formula; symmetry; case; theory; remark; result; experimental value
La2Be2O5; C2/c; -; HSE06; -; net magnetic moment 0.0 μB/atom; -
Cr2GeO5; C2/c; -; r2SCAN+U; -; volume 10 Å³/atom; -
Mn5O4; C222; -; r2SCAN; -; "largest atomic moment 3.80 μB; magnetisation 0.00 T; lead of parallel spins over the best other order -361 meV per magnetic atom"; -
Sc3Hf6Co2Ni6; P-31m; -; r2SCAN; -; volume 16 Å³/atom; -
NiFeOF3; Amm2; -; PBE; -; net magnetic moment 0.0 μB/atom; -
NH4PCl4; C2/m; -; r2SCAN+D4; -; calculated least direct gap 4.52 eV; -
Li4IrO4; P2/m; -; r2SCAN; the magnetic order is undecided; net magnetic moment 0.0 μB/atom; -
NbGaSi; P3212; -; r2SCAN; -; "density 6.77 g/cm³; energy above competing phases 136 meV/atom; cohesive energy 4.98 eV/atom; states at Fermi level 0.43 per eV per atom"; -
Cu2PdI4; P-1; no spin; HSE06+D3; -; "calculated least direct gap 1.25 eV; density 6.34 g/cm³"; -
Sc3Ni3SbAs2; P-62m; -; PBE; -; net magnetic moment 0.0 μB/atom; -
NiMo2O7; R-3; -; r2SCAN+U; the magnetic order is undecided; net magnetic moment 0.2 μB/atom; -
Os3Ga2Ge3; P-1; -; r2SCAN; -; "density 12.59 g/cm³; energy above competing phases 53 meV/atom; cohesive energy 5.29 eV/atom"; -
SmGaGe; I41md; -; r2SCAN; -; volume 21 Å³/atom; -
SrFeBO4; Pnma; -; a learned potential, on a structure that the potential relaxed and DFT didn't; -; "volume by a learned potential, on a structure that it relaxed and DFT didn't 12.34 Å³ per atom; formation energy by a learned potential, on a structure that it relaxed and DFT didn't -2.532 eV per atom; energy above rivals by a learned potential, on a structure that it relaxed and DFT didn't 126 meV per atom"; -
GdPd6Ag; Fm-3m; -; r2SCAN; the magnetic order is undecided; net magnetic moment 0.0 μB/atom; -
LiTl2CuS2; P-4m2; -; r2SCAN; -; volume 22 Å³/atom; -
K2Li4Te3; P4/nmm; -; r2SCAN; -; calculated least direct gap 3.02 eV; -
Li4NbSe2Cl3; P-6m2; -; HSE06+D3; -; calculated band gap 1.8 eV; -
Ruddlesden–Popper K2NiF4; -; -; r2SCAN+U; -; "largest atomic moment 1.73 μB; magnetisation 0.00 T; lead of parallel spins over the best other order -51 meV per magnetic atom"; ordered moment = 2 μB (K2NiF4 type, for Ni)
BaZnF4; Cmc21; -; PBE0; -; formation energy -3.3 eV/atom; -
K2LiNbF6; I4/mmm; -; r2SCAN; -; formation energy -3.1 eV/atom; -
Y3GaI3; P-31m; -; r2SCAN; -; net magnetic moment 0.0 μB/atom; -
Fe4OsRh3; Im-3m; -; r2SCAN; -; formation energy -0.1 eV/atom; -
Na2Li2SnO4; Cmcm; -; r2SCAN; -; volume 13 Å³/atom; -
BaMg2Sb2; P-3m1; -; HSE06; -; formation energy -0.9 eV/atom; -
WCoB; P-62m; -; r2SCAN; -; bulk modulus 334 GPa; -
CsCuC2; P42/mmc; -; r2SCAN; -; formation energy 0.2 eV/atom; -
Hg3ReO6; P-1; -; r2SCAN+rVV10; -; "density 8.45 g/cm³; cohesive energy 3.73 eV/atom"; -
WMn2FeB4; Pm; -; r2SCAN; -; "largest atomic moment 2.76 μB; magnetisation 1.22 T; size of the spin polarisation at Fermi level 20 %; lead of parallel spins over the best other order 66.5 meV per magnetic atom"; -
Th2Co15Ni2; R-3m; -; r2SCAN; -; formation energy -0.1 eV/atom; -
monoclinic KOH; P21; -; PBE; -; volume 15 Å³/atom; KOH (P21/c): volume = 14.04 Å³/atom (diffraction)
Er2Al3C4; P63/mmc; -; r2SCAN; -; "density 6.56 g/cm³; energy above competing phases 91 meV/atom; states at Fermi level 0.23 per eV per atom"; -